- Al2CoRu (Fm-3m): GGA-PBE crystallographic density D_x 7.028 g/cc, average nearest-neighbor distance 2.542 Å, lattice parameter along the a axis 5.869 Å, Ru-site bond length averaged over the 8 nearest neighbours 2.542 Å
- NbAlC2 (P63mc): GGA-PBEsol crystallographic density D_x 4.652 g/cc, average nearest-neighbor distance 2.021 Å, lattice parameter along the a axis 3.442 Å, unit-cell parameter c 10.01 Å
- In2SbAs (P3m1): GGA-PBE crystallographic density D_x 5.413 g/cc, average nearest-neighbor distance 2.725 Å, lattice parameter along the a axis 4.510 Å, unit-cell parameter c 7.424 Å, In-site bond length averaged over the 4 nearest neighbours 2.771 Å
- MoPbBa2O6 (P4/mmm): GGA-PBE crystallographic density D_x 7.139 g/cc, average nearest-neighbor distance 2.228 Å, lattice parameter along the a axis 4.263 Å, unit-cell parameter c 8.625 Å, Pb-site bond length averaged over the 6 nearest neighbours 2.231 Å
- NbMnGe2 (P21): GGA-PBEsol crystallographic density D_x 8.109 g/cc, average nearest-neighbor distance 2.490 Å, lattice parameter along the a axis 4.925 Å, cell parameter along the b axis 4.932 Å, unit-cell parameter c 4.942 Å, conventional unit cell angle β 90.45 degrees
- Ga2K2S3Se (P3m1): PBE+D3(BJ) crystallographic density D_x 3.222 g/cc, average nearest-neighbor distance 2.449 Å, lattice parameter along the a axis 3.897 Å, unit-cell parameter c 15.39 Å, K-site bond length averaged over the 4 nearest neighbours 3.074 Å
- ZnAg3 (Pm-3m): GGA-PBEsol crystallographic density D_x 10.10 g/cc, average nearest-neighbor distance 2.828 Å, lattice parameter along the a axis 3.999 Å, Zn-site bond length averaged over the 12 nearest neighbours 2.828 Å
- A15 PtCr3, initial space group P42/mmc: r2SCAN meta-GGA crystallographic density D_x 11.75 g/cc, average nearest-neighbor distance 2.383 Å, lattice parameter along the a axis 4.630 Å, minimum Pt–neighbor distance d_min 2.588 Å [measured: a = 4.712 Å (diffraction)]